{"compound": "Zn5NiSe8", "space_group": "F-43m", "method": "r2SCAN", "volume [Å³/atom]": 21}
{"compound": "ordered In0.8Ga0.2N", "space_group": "I4/m", "method": "r2SCAN", "volume [Å³/atom]": 12}
{"compound": "ordered Re3Fe3Al0.5Ga1.5", "space_group": "Fmm2", "method": "PBEsol", "volume [Å³/atom]": 13}
{"compound": "PdCu2Zn3", "space_group": "P4/mmm", "method": "LDA", "volume [Å³/atom]": 12}
{"compound": "Ni4PtLa", "space_group": "Cmmm", "method": "r2SCAN", "volume [Å³/atom]": 15}
{"compound": "cubic SnO2", "space_group": "Pa-3", "expt.": "SnO2 (P42/mnm): volume = 11.92 Å³/atom (diffraction)", "method": "LDA", "volume [Å³/atom]": 11}
{"compound": "ordered In0.6Al0.4P", "space_group": "Cm", "method": "GFN1-xTB (tight binding)", "volume [Å³/atom]": 24}
{"compound": "Ga4IrCa", "space_group": "Pmma", "method": "PBEsol", "volume [Å³/atom]": 18}